{"compound": "MgTiF6 (magnesium titanium fluoride)", "space_group": "Fm-3m", "method": "r2SCAN", "calculated Eg (direct) [eV]": 5.144}
{"compound": "HfSi2GeO8", "space_group": "Immm", "method": "PBEsol", "formation energy per atom [eV/atom]": -2.56}
{"compound": "K4CdBi2", "space_group": "R-3m", "method": "WC", "formation energy per atom [eV/atom]": -0.38}
{"compound": "KRhO2 (potassium rhodium oxide)", "space_group": "P6_3/mmc", "method": "HSE06", "calculated Eg (direct) [eV]": 3.497}
{"compound": "CdIn2S4 (cadmium indium sulfide)", "space_group": "I4/m", "method": "WC", "calculated bandgap energy [eV]": 1.39, "experimental value": "CdIn2S4 (Fd-3m): band gap = 2.2 eV (single crystal, 0 K, electrical measurements)"}
{"compound": "TaHfV2N4 (tantalum hafnium vanadium nitride)", "space_group": "Pmm2", "system": "in the TaNbV2N4 lattice", "method": "r2SCAN", "electron-phonon coupling parameter": 0.384, "conduction-electron mean free path at 300 K [nm]": 3.475}
{"compound": "NbMoSeTe3", "space_group": "P3m1", "system": "(0001) in-plane biaxial strain of +1.5%", "method": "r2SCAN", "average DOS within approximately ±0.2 eV of the Fermi level [states/eV per atom]": 0.268, "spin polarisation of the electronic states near the Fermi level [%]": -56.35, "maximum local spin moment [Bohr magnetons]": 0.605}
{"compound": "HfNi2Ge (hafnium nickel germanide)", "space_group": "P6_3/mmc", "method": "PBEsol", "cell volume per atom [Å³/atom]": 13.8}